Computed values

Crystal	Space group	Case	Functional	Volume [Å³ per atom]	experimental value
ordered Sn0.25Ge0.75O2	R-3, #148	-	PBEsol	9.3	-
MgZn4S3Se2	R3m	-	OFR2	21.0	-
RbLiBr2	Immm	+1.5% uniaxial strain along [100]	r²SCAN	31.8	unstrained RbLiBr2 (Cmcm): volume 31.56 Å³/atom (diffraction)
SrPtZnAl2	I4mm, #107	-	r²SCAN	20.3	-